compound	space group	case	functional	remark	calculated bandgap energy [eV]	observed
rhombohedral Sb2Se3	-	sheet, layer count 2	hybrid DFT (HSE06)	doubtful: the step to a band edge, which was taken from another method's bands, may not hold here	0.5	bulk Sb2Se3 (orthorhombic, Pnma): band gap = 1.2 eV (0 K, approximate)
2H-WTe2	P63/mmc	sheet, 1 monolayer	vdW-DF-cx	-	1.1	WTe2 (6-layer polytype, Pmn21): band gap = 0.03 eV (film, doped, 2 layers, 10 K, ARPES)
Hf3N4	Fd-3m	-	DFT (PBE)	-	0.9	Hf3N4 (I-43d): band gap = 1.8 eV (at an unstated temperature, by x-ray absorption and emission)
ordered SnPtSe2.5S1.5	-	sheet	GLLB-SC	-	1.4	-
ordered Si0.5Ge0.5	Imm2	-	DFT (PBEsol)	-	0.5	Si0.5Ge0.5 (alloy, amorphous): optical gap = 1.43 eV (film, hydrogenated a-Si,Ge:H, about 50 at.% Ge, magnetron sputtered, Tauc plot)
ordered Cd0.5Zn0.5S	P3m1	-	PBE+D3(BJ)	-	1.4	-
VTiCN (11-20) surface	R3m	d_slab = 4.4 Å	vdW-DF2	-	0.0	-
NaCl-type LuBi (001) surface	-	d_slab = 15.3 Å	DFT (r2SCAN)	-	0.0	bulk LuBi (Fm-3m): band gap = 0 eV (metallic, no gap)
YScInN3 (010) surface	Imm2	d_slab = 4.7 Å	HSE03	-	2.2	-
Lu2TaNbO8	P2	-	hybrid DFT (HSE06)	-	5.1	-
La2Co2O3Se2	I4/mmm	(100) surface, 4.0 Å film	HSEsol	not the ground state	0.0	bulk La2Co2O3Se2 (I4/mmm): optical gap = 1.4 eV (powder, absorption onset)
CoNiAsSb	P3m1	(11-20) surface, 5.6 Å film	DFT (PBE)	-	0.0	-
β-Ga2O3	C2/m	(100) surface, 11.9 Å film	HSE06@PBE	-	3.9	bulk Ga2O3 (β, C2/m): optical gap = 4.7 eV (single crystal, (100) face, UV transmission)
SnPtS4	P2/m	sheet, 1 layer	hybrid DFT (HSE06)	-	2.2	-
CuPt-ordered InGaSb2	R3m	(11-20) surface, 9.1 Å film	DFT (PBE)	-	0.6	bulk Ga0.5In0.5Sb (alloy, F-43m): band gap = 0.43 eV
PbF2 (001) surface	P41212	d_slab = 8.0 Å	HSE06@PBE	-	5.7	bulk PbF2 (phase not stated): band gap = 5.8 eV (300 K)
LaRu2Si2 (100) surface	I4/mmm	d_slab = 6.3 Å	DFT (PBEsol)	-	0.0	bulk LaRu2Si2 (ThCr2Si2 type, I4/mmm): band gap = 0 eV (a metal, no gap)
VReSi4 (100) surface	C2/m	d_slab = 15.4 Å	DFT (r2SCAN)	-	0.0	-
ordered AlAs0.75Sb0.25 (11-20) surface	R3m	d_slab = 4.1 Å	DFT (PBE)	-	1.8	-
ordered Cd0.5Zn0.5Se0.75S0.25	Fmm2	-	PBE0@PBE	-	2.4	-
Zr2TiNbN4	C2/m	(010) surface, 4.7 Å film	DFT (PBE)	-	0.0	-
La2YLuO6	P3m1	-	DFT (PBE)	-	3.5	-
wurtzite InSb (10-10) surface	-	d_slab = 12.1 Å	WC	-	0.5	bulk InSb (zincblende, F-43m): band gap = 0.17 eV (300 K)
ordered In0.25Ga0.75As	P3m1	-	HSE03	-	0.6	In0.25Ga0.75As (alloy, F-43m): band gap = 1.18 eV (film, strained on GaAs, optical measurement)